DFT results

compound	space group	case	method	remark	result	measured
Zr2S3Se	P3m1, #156	Vac_S^{0} (site 1 of 3), supercell size: 24 atoms	DFT-LDA	-	DOS near EF (about ±0.4 eV) 0.333 states/eV per atom	-
t-NbLaO4	-	(001) surface plane, thickness t = 11.7 Å	DFT (PBE)	-	computed electronic band gap 3.92 eV	bulk NbLaO4 (monoclinic fergusonite, C2/c): band gap = 4.35 eV (powder, UV-vis diffuse reflectance)
GeBiSb3Se7	P3m1, #156	Se_Sb^{0} (site 3 of 3), supercell size: 36 atoms	rVV10	doubtful: the moment doesn't fit the electron count, so bands are partly filled on this k-mesh	computed E_LUMO − E_HOMO 0.000 eV	-
MoN	P63/mmc, #194	(11-20) surface plane, thickness t = 7.0 Å	r2SCAN meta-GGA	-	surface energy γ 2.58 J/m²	-
Cd2HgS3	P3m1	-	DFT (PBE)	-	V/N 26.4 Å3/atom	-
ZrSnSe4	P2/m	-	LDA (VWN)	-	DOS near EF (about ±0.2 eV) 0.265 states/eV per atom	-
Al3PN2	Cmc21, #36	-	PET-OMAD-S (machine-learned potential)	-	lowest Γ-point phonon frequency excluding acoustic modes (imaginary reported as negative) 167.9 cm-1	-
Nb5TaAsP5	Cm, #8	Vac_P^{0} (site 1 of 5), 36-atom supercell, referenced to the pure elements	DFT (PBEsol)	doubtful	formation energy E_f 4.39 eV	-
LaMnAs	P4/nmm	(100) surface, 8.0 Å film	SevenNet-0 (machine-learned potential)	-	surface energy γ 0.87 J/m²	-
MnSeO3	Pnma, #62	(100) surface plane, thickness t = 9.0 Å	r2SCAN meta-GGA	not the ground state	IP 5.81 eV	-
Sc2OSSe	P63mc, #186	(11-20) surface plane, thickness t = 3.6 Å	SevenNet-0 (machine-learned potential)	-	surface energy γ 0.56 J/m²	-
MgZn3O4	Cm	(010) surface, 6.5 Å film	rigid-ion Morse (force field)	-	surface energy γ 1.27 J/m²	-